First-principles data

When beta-TaNO (P21/c) is calculated with PBEsol, the lattice constant a is 4.958 Å, the lattice constant b is 5.028 Å and the lattice constant c is 5.178 Å. Experimentally, it has a = 4.968, b = 5.037, c = 5.185 Å (powder, on the paper's own axes).
When the (100) surface of TiPtSi2 (Pmn21) (6.0 Å film) is calculated with PBEsol, the work function is 4.62 eV.
When a potassium-for-cesium substitution in tetragonal CsAgF3 (I4/mcm) (site fraction 1/6) is calculated with BLYP (remark: doubtful: it includes the strain energy of another functional's geometry), the substitution energy is 0.22 eV.
We ran PBEsol on a neutral mercury vacancy in rhombohedral LiHg (R-3m) (32-site supercell, μ_Li at the Li-rich limit) and found that its defect formation energy is 0.09 eV.
We ran rSCAN on a neutral Sc vacancy in Sc2O2S (P63/mmc) (30-atom cell) and found that its largest spin moment on one atom is 0.136 μB.
We ran WC on La2YAl3O9 (P-3m1) (remark: doubtful: it includes the strain energy of another functional's geometry) and found that its energy of formation is -3.43 eV/atom.
We ran PET-OMat-S+D3(BJ) (machine-learned potential) on neutral antisite sulfur on the selenium sublattice in rhombohedral In2SeS (R3m) (28-site supercell, all Δμ = 0 relative to the elemental phases) and found that its defect formation energy is -0.26 eV.
We ran LDA on monoclinic Si5C3SnGe (Cm) (remark: doubtful: it includes the strain energy of another functional's geometry) and found that its energy of formation is 0.23 eV/atom.
When a neutral Hf vacancy (next to 3 C and 3 N) in Hf3Ti3C2N4 (Cm) (36-atom cell, from the pure elements) is calculated with r2SCAN, the defect formation energy is 4.65 eV.
When Cl substituting for C in Zr2CN (P4/mmm) (1 in 8) is calculated with r2SCAN, the lattice constant a is 3.316 Å, the lattice constant c is 4.688 Å, the mean distance from the doped site to its 6 nearest neighbours is 2.542 Å and the change in volume per atom is 2.665 %.
We ran LDA on monoclinic NaBiCl4 (C2/m) (remark: without LO-TO splitting) and found that its top optical phonon is 249 cm-1.
When γ-GaSe (R3m) is calculated with r2SCAN, the theoretical band gap is 1.25 eV. Experimentally, it has a band gap of 2.1 eV (Photoluminescence).
We ran PET-OMat-S (machine-learned potential) on monoclinic Sc2AlN3 (C2/m) and found that its shear modulus (Hill average) is 142.5 GPa, its Young's modulus (Hill average) is 348.5 GPa and its highest zone-centre vibration of the computed cell is 672.0 cm⁻¹.
We ran PBE+D3(BJ) on the (11-20) surface of Ga2AlAs2Sb (P3m1) (8.3 Å film) and found that its electron affinity is 3.97 eV.
When tetragonal CoPtNi (P4/nmm) is calculated with EAM (force field), the lowest optical phonon at the zone centre (negative if imaginary) is 64.02 cm⁻¹.
When the (001) surface of Ti3Nb2N5 (Immm) (15.2 Å film) is calculated with PBE, the work function is 3.46 eV.
We ran optB88-vdW on a freestanding sheet of monoclinic Pt5S2Se8 (C2/m) (2-layer slab) and found that its cleavage energy is 0.47 J/m2.
When CdInGaSe4 (I-4) is calculated with HSE06@PBE, the theoretical band gap is 1.81 eV.
When rhombohedral Cd3In(10-10) surface (R-3m) (film 3.9 angstroms in thickness) is calculated with PBE, the work function is 3.83 eV.
When a freestanding sheet of 1T-SnSe2 (2-layer slab) is calculated with PBE+D3(BJ), the mean distance to the nearest neighbour is 2.725 Å, the height between the outermost atoms is 9.202 Å and the mean spacing of the layers is 6.010 Å.
We ran LDA on monoclinic CoNiSi4(1 0 0) surface (C2/m) (film 6.2 angstroms in thickness) (remark: doubtful: the k-mesh, or the interpolation on it, may be too coarse) and found that its density of states within about 0.2 eV of the Fermi level is 0.236 states/eV per atom.
When monoclinic Al3GaN4 (Cm) is calculated with PBE, the volume is 10.9 Å³/atom.
We ran PBE on a neutral Ca vacancy in C15 CaPt2 (Fd-3m) (24-atom cell) and found that its mean outward shift of the defect site's first shell of neighbours is -0.047 Å and its largest shift of a host atom is 0.341 Å.
We ran PBE+D3(BJ) on a freestanding sheet of hexagonal WS2 (P63/mmc) (2-layer slab) and found that its cleavage energy is 0.58 J/m2.
When a neutral tellurium vacancy in trigonal ZrTe2 (P-3m1) (biaxial ε∥ = +1% on (0001), 27 atoms/cell) is calculated with PBE+D3(BJ), the density of states within about 0.4 eV of the Fermi level is 0.425 states/eV per atom.
We ran RPBE on neutral interstitial boron in rhombohedral Rh5PtB6 (R32) (24-site supercell, all Δμ = 0 relative to the elemental phases) (remark: doubtful: it includes the strain energy of another functional's geometry) and found that its defect formation energy is 3.52 eV.
We ran HSE06@PBE on monoclinic CdHg2ZnS4(0 1 0) surface (Cm) (film 6.2 angstroms in thickness) and found that its theoretical band gap is 2.22 eV.
When Zr3N2 (R-3c) is calculated with PBE, the energy of formation is -1.45 eV/atom.
When monoclinic NiCr2Te4 (C2/m) is calculated with r2SCAN, the theoretical band gap is 0.00 eV.
When the (11-20) surface of MgGeN2 (P3m1) (6.5 Å film) is calculated with PBE+D3(BJ) (remark: doubtful: it includes the strain energy of another functional's geometry), the surface energy is 1.49 J/m2.
We ran PBE+D3(BJ) on a bismuth-for-molybdenum substitution (next to 6 Se) in trigonal Mo2SSe3 (P3m1) (site fraction 1/8) and found that its lattice constant a is 3.299 Å, its lattice constant c is 12.65 Å, its mean distance from the doped site to its 6 nearest neighbours is 2.796 Å and its change in volume per atom is 4.431 %.
We ran BLYP on rhombohedral RhF3(11-20) surface (R-3c) (film 7.3 angstroms in thickness) (remark: doubtful: it includes the strain energy of another functional's geometry) and found that its surface energy is 1.07 J/m2.